Simulation summary

Crystal & Symmetry & Case & Functional & Result & expt. \\
\hline
orthorhombic GeO$_{2}$ & Pna2$_{1}$ & - & HSEsol & calculated direct gap E$_{g}$,dir 5.650 eV & GeO2 (rutile, P42/mnm): optical gap 5.35 eV (direct-allowed transition) \\
tetragonal B$_{3}$N$_{2}$As & I-4m2 & under uniaxial strain of -1.2% in the [001] direction & GLLB-SC & calculated direct gap E$_{g}$,dir 1.814 eV & - \\
tetragonal magnesium zinc selenide MgZnSe$_{2}$ & P-4m2 & - & QSGW & calculated direct gap E$_{g}$,dir 3.753 eV & - \\
rhombohedral WSSe & R3m & (0001) in-plane biaxial strain of +1% & HSE06+D3(BJ) & calculated direct gap E$_{g}$,dir 2.245 eV; strain energy 3.217 meV/atom; average in-plane stress (σ$_{xx}$ + σ$_{yy}$)/2 (tensile > 0) 3.004 GPa & WSSe (alloy, P63/mmc): optical gap 1.77 eV (1 layer, micro-photoluminescence peak) \\
rhombohedral Cd$_{3}$Mg$_{2}$SeTe$_{4}$ & R3m & (10-10) in-plane biaxial strain of +0.8% & DFT-HSE06 & calculated direct gap E$_{g}$,dir 1.420 eV; strain energy 0.825 meV/atom; average in-plane stress (σ$_{xx}$ + σ$_{yy}$)/2 (tensile > 0) 0.494 GPa & - \\
trigonal calcium silver sulfide CaAg$_{2}$S$_{2}$ & P-3m1 & fixed SrAg$_{2}$S$_{2}$ cell & TASK & calculated direct gap E$_{g}$,dir 1.987 eV & - \\
Sr2Ca4TeSe5 & C2 & +1.12% shear strain between [100] and [010] & DD-r²SCANH & calculated direct gap E$_{g}$,dir 4.039 eV & - \\
orthorhombic SiTe$_{2}$ & Ibam & - & rMS-RPBEl & calculated direct gap E$_{g}$,dir 0.597 eV & - \\